First-principles data

MACE-MPA-0 (machine-learned potential) run on Sr3PdAs4 [Immm, orthorhombic], biaxial ε∥ = -1.2%, (001) plane (remark: without LO-TO splitting) finished: ω_max(Γ) = 212 cm-1
DFT-r2SCAN run on Hg3In3As2PSe3 [Cm, monoclinic], biaxial ε∥ = +4.5%, (010) plane (remark: without LO-TO splitting) finished: ω_max(Γ) = 297 cm-1
DFT-PBEsol run on RbLaSnBr6 [P312, trigonal], biaxial ε∥ = -1%, (11-20) plane (remark: without LO-TO splitting) finished: ω_max(Γ) = 166 cm-1
DFT-HSE06 run on Ba5SrO2Se4 [C2/m, monoclinic] (remark: without LO-TO splitting) finished: ω_max(Γ) = 294 cm-1
DFT-r2SCAN run on SrLaPSe [R3m, rhombohedral] (remark: without LO-TO splitting) finished: ω_max(Γ) = 245 cm-1
MACE-MPA-0 (machine-learned potential) run on wolframite-type nickel(II) molybdate [P2/c, monoclinic], biaxial ε∥ = -2%, (010) plane (remark: not the ground state; without LO-TO splitting) finished: ω_max(Γ) = 823 cm-1 [expt.: unstrained NiMoO4 (P2/c): highest zone-centre phonon = 852 cm⁻¹ (polycrystal, 295 K, Raman spectroscopy)]
HSE06+D3 run on gamma-InSe [R3m], +1.12% shear strain between [1-100] and [11-20] (remark: without LO-TO splitting) finished: ω_max(Γ) = 230 cm-1 [expt.: unstrained InSe (γ (3R), R3m): highest zone-centre phonon = 225 cm⁻¹ (single crystal, A1 nonpolar mode, Raman scattering)]
optPBE-vdW run on LuH2Br [R-3m, rhombohedral] (remark: without LO-TO splitting) finished: ω_max(Γ) = 1264 cm-1
PET-OMat-S+D3(BJ) (machine-learned potential) run on InGaSe2 [P3m1, trigonal] (remark: without LO-TO splitting) finished: ω_max(Γ) = 261 cm-1
SevenNet-l3i5 (machine-learned potential) run on alpha-Sr2VO4 [I4/mmm, tetragonal] (remark: without LO-TO splitting) finished: ω_max(Γ) = 554 cm-1 [expt.: highest zone-centre phonon = 612 cm⁻¹ (tetragonal K2NiF4-type, ceramic, 13 K, infrared reflectivity)]
DFT-PBEsol run on VRu2 [Immm, orthorhombic], biaxial ε∥ = +1.6%, (100) plane (remark: without LO-TO splitting) finished: ω_max(Γ) = 225 cm-1
DFT-r2SCAN run on TiZrMo2Si2 [I4mm, tetragonal] (remark: without LO-TO splitting) finished: ω_max(Γ) = 391 cm-1
DFT (LDA) run on Zn2HfO4 [Cmmm] (remark: without LO-TO splitting) finished: ω_max(Γ) = 702 cm-1
rev-vdW-DF2 run on PtSSe [C2/m, monoclinic], biaxial ε∥ = +1.2%, (100) plane (remark: without LO-TO splitting) finished: ω_max(Γ) = 323 cm-1
DFT-r2SCAN run on LuTaN2O [Ima2, orthorhombic], in the LaTaN2O lattice (remark: without LO-TO splitting) finished: ω_max(Γ) = 840 cm-1
rev-vdW-DF2 run on chalcopyrite zinc germanium diarsenide [I-42d, tetragonal], external pressure of 2 GPa (remark: without LO-TO splitting) finished: ω_max(Γ) = 267 cm-1 [expt.: ZnGeAs2 (I-42d) at ambient pressure: highest zone-centre phonon = 276 cm⁻¹ (room-temperature micro-Raman)]